Calculated properties

PBEsol+D3(BJ)+SOC predicts that SrLu2S2H4 (I4/mmm) has a volume per atom of 14 Å³/atom.
hybrid DFT (HSE06) gives intermetallic MgHfIrIn (F-43m) a volume per atom of 18 Å³/atom.
DFT (PBEsol) predicts that WRh2Cu (Pmmm) has a volume per atom of 14 Å³/atom.
r2SCAN+rVV10 predicts that LaCu2GeSi (I4mm) has a volume per atom of 17 Å³/atom.
DFT (PBEsol) predicts that Li3Cl2At (Imm2) (under biaxial strain of -1.2% in the (001) plane) has a volume per atom of 24 Å³/atom.
Experiment gives MgTe (P63mc) a volume of 33.00 Å³/atom (diffraction). DFT (r2SCAN) gives wurtzite MgTe (P63mc) a volume per atom of 34 Å³/atom.
DFT (r2SCAN) predicts that the cesium potassium sodium antimonide CsKNaSb (P-3m1) has a volume per atom of 42 Å³/atom.
PET-MAD-S 1.6 (machine-learned potential) gives AlGaV2O8 (Cm) a volume per atom of 11 Å³/atom.
DFT (LDA) predicts that In3AlN2SbP (Cm) has a volume per atom of 20 Å³/atom.
When MoGe2 (Pnma) is measured, the volume is 15.65 Å³/atom (diffraction). SevenNet-0 (machine-learned potential) predicts that β-MoGe2 (I4/mmm) has a volume per atom of 15 Å³/atom.
DFT (r2SCAN) predicts that intermetallic BaPdAgIn (R3m) has a volume per atom of 27 Å³/atom.
DFT (r2SCAN) gives the titanium molybdenum aluminum carbide Ti3MoAl2C2 (P3m1) a volume per atom of 14 Å³/atom.
DFT (PBEsol) predicts that the tin lead telluride SnPb3Te4 (Pm-3m) has a volume per atom of 33 Å³/atom.
DFT (PBEsol) gives AgSbS (C2/m) (pressurized to 1.5 GPa) a volume per atom of 22 Å³/atom.
PET-OMat-S (machine-learned potential) predicts that intermetallic PdRh2 (I4/mmm) has a volume per atom of 14 Å³/atom.
AM05 gives chalcopyrite-type zinc silicon phosphide a volume per atom of 19 Å³/atom.
hybrid DFT (HSE06) predicts that intermetallic Nb4Mo3Pt (Pmmm) has a volume per atom of 16 Å³/atom.
DFT (r2SCAN) predicts that In4GaAsSb4 (Imm2) (under biaxial strain of -2.4% in the (001) plane) has a volume per atom of 32 Å³/atom.
optB88-vdW predicts that intermetallic Ru3Ni2Al5 (P4/mmm) has a volume per atom of 13 Å³/atom.
MS1 predicts that intermetallic W2Cr3Fe (Amm2) has a volume per atom of 13 Å³/atom.
r2SCAN+SOC gives intermetallic W7Cu (C2/m) a volume per atom of 16 Å³/atom.
hybrid DFT (HSE06) predicts that intermetallic CoPdNi4 (F-43m) (remark: doubtful) has a volume per atom of 13 Å³/atom.
PET-MAD-S 1.6 (machine-learned potential) gives intermetallic Pd6Cu2AgZn3 (P-1) a volume per atom of 14 Å³/atom.
As measured, ErSeF (Pnma) has a volume of 21.06 Å³/atom (diffraction). DFT (r2SCAN) gives ErSeF (P4/nmm) a volume per atom of 18 Å³/atom.
PET-MAD-S 1.6 (machine-learned potential) predicts that intermetallic Ag4Cd (Immm) has a volume per atom of 18 Å³/atom.
hybrid DFT (HSE06) predicts that Ag2ScBSe4 (I-4) has a volume per atom of 23 Å³/atom.
DFT (LDA) predicts that the silver copper indium selenide AgCuIn2Se4 (I-4) has a volume per atom of 25 Å³/atom.
revTPSS gives InScB2Sb4 (I-42m) a volume per atom of 24 Å³/atom.
DFT (PBEsol) predicts that Sn3Ge2 (Imm2) (at 1 GPa) has a volume per atom of 29 Å³/atom.
DFT (PBEsol) gives KTaF6 (potassium hexafluorotantalate) (Fm-3m) a volume per atom of 23 Å³/atom.
DFT (PBEsol) predicts that intermetallic NbPd (Pmma) has a volume per atom of 16 Å³/atom.
PET-OMat-S (machine-learned potential) predicts that CoMn (Pm-3m) has a volume per atom of 12 Å³/atom.